First-principles data

According to DFT (PBEsol), wurtzite-stannite Cu2HgGeS4 (+1.5% isotropic strain within the (010) plane) has a V/N of 19.9 Å³ per atom. Measurements on unstrained Cu2HgGeS4 (I-42m) find a volume of 19.84 Å³/atom (diffraction).

At the DFT (PBEsol) level, Cu2HgSnTe4 in Aem2 shows a V/N of 29.5 Å³ per atom.

At the PET-OMat-S (machine-learned potential) level, Co2PtNiSi4 in Amm2 shows a compression modulus of 189 GPa.

According to r2SCAN meta-GGA, Ag5Al7 in Amm2 has a V/N of 16.4 Å³ per atom.

According to DFT (PBEsol), Y3ScBi4O12 in Pm has a lowest q = 0 optical phonon frequency ν_opt (minus sign if imaginary) of -62.59 cm⁻¹, a mean high-frequency relative permittivity of 6.006 and a directionally averaged long-wavelength refractive index of 2.451.

According to HSE06 hybrid DFT, Rb2Ag2SnSe4 in C222 has a calculated direct band gap of 1.848 eV and a 50th-percentile optical transition energy of 6.268 eV.

At the HISS level, Lu3Cu3SeS5 in P31m shows a calculated direct band gap of 3.462 eV and a mh* (harmonic average over directions) of 0.465 m_e.

At the DFT-LDA level, SnGeSe2 in P4/mmm shows a formation energy from the elements of -0.26 eV/atom.

According to DFT (PBEsol), AgAu3Hg4S4 in P-1 (+1.5% isotropic strain within the (100) plane) has a total energy per atom referenced to zero strain of 1.544 meV per atom and an average in-plane stress (tensile positive) of 0.704 GPa.

According to r2SCAN meta-GGA, CoCuAl2 in I4/mmm (uniaxial strain ∥ [110]: +1%) has a density of electronic states g(E) within roughly 0.2 eV on either side of the Fermi level of 0.467 states/eV per atom, a total energy per atom referenced to zero strain of 0.482 meV per atom and a longitudinal stress in uniaxial tension (+) or compression (−) of 1.238 GPa.

According to r2SCAN-L, CsKUBr6 in F-43m (remark: doubtful: the cells may be in different spin or electronic states, so their differences needn't come from the stated change) has a density of electronic states g(E) within roughly 0.2 eV on either side of the Fermi level of 0.922 states/eV per atom and a largest atomic spin magnetic moment of 2.141 μ_B.

At the r2SCAN meta-GGA level, VRuPdSi3 in Pmm2 (on the lattice of VRuCoSi3) shows a density of electronic states g(E) within roughly 0.2 eV on either side of the Fermi level of 0.416 states/eV per atom.

According to HSE06 hybrid DFT, Ta5VCr2 in I4/mmm (+3% isotropic strain within the (110) plane) has a calculated electronic band gap of 0.00 eV.

At the CHGNet 0.3.0 (machine-learned potential) level, Ba2FePbO6 in Fm-3m (remark: not the ground state) shows a V/N of 14.7 Å³ per atom.

According to PET-MAD-S 1.6 (machine-learned potential), Cd2ZnS2Se in P3m1 (at 3 GPa) has a V/N of 23.3 Å³ per atom.

According to BEEF-vdW, MgCo6GaC2 in Fm-3m (uniaxial strain ∥ [111]: -1.5%) has a density of electronic states g(E) within roughly 0.2 eV on either side of the Fermi level of 0.645 states/eV per atom, an electron spin polarization in an energy window around EF of -41.62 % and a largest atomic spin magnetic moment of 0.217 μ_B.

According to DFT-LDA, CaCo2As2 in I4/mmm has a net spin moment of 0.24 μ_B/atom.

According to DFT (PBEsol), matlockite-type BaFI in P4/nmm has a V/N of 28.0 Å³ per atom. Experiment gives it a volume of 28.74 Å³/atom (diffraction).

At the HSE06 hybrid DFT level, Zr2V2S7Se in Cm shows a largest atomic spin magnetic moment of 1.278 μ_B.

At the r2SCAN meta-GGA level, C2H4N2S2 in P2_1/c (remark: doubtful: it includes the strain energy of another functional's geometry) shows a formation energy from the elements of 0.01 eV/atom.

According to PBEsol+D3(BJ), MgIn2Se4 in P-42m has a V/N of 26.4 Å³ per atom.

At the GLLB-SC level, zinc-blende MgSe in F-43m (strained +3.38% in shear between [001] and [110]) shows an effective mass of electrons of 0.23 m_e.

At the DFT (PBEsol) level, CaAg6Ge2 in P4/mmm (using the CaAg6Sn2 cell parameters) shows a compression modulus of 47 GPa.

According to PBEsol+DMFT, H4CoO2Br2 in C2/m has a maximum PM-phase persistent d-shell moment of 2.855 μ_B and a largest instantaneous d-shell moment m_inst of 2.882 μ_B.